Simulation summary

Crystal & Space group & Case & Theory & Remark & Volume [Å³ per atom] & expt. \\
\hline
TaMo$_{2}$CrN$_{4}$ & P3m1 & under 6 GPa & LDA & doubtful & 9.3 & - \\
1T-tin diselenide & - & - & rev-vdW-DF2 & - & 26.9 & volume 25.73 Å³/atom (diffraction) \\
TaAs & I41md & - & PET-OMAD-S (machine-learned potential) & - & 17.1 & - \\
WTi$_{2}$VS$_{8}$ & Cmm2 & biaxially strained by +2.4% in the (001) plane & LDA & - & 18.4 & - \\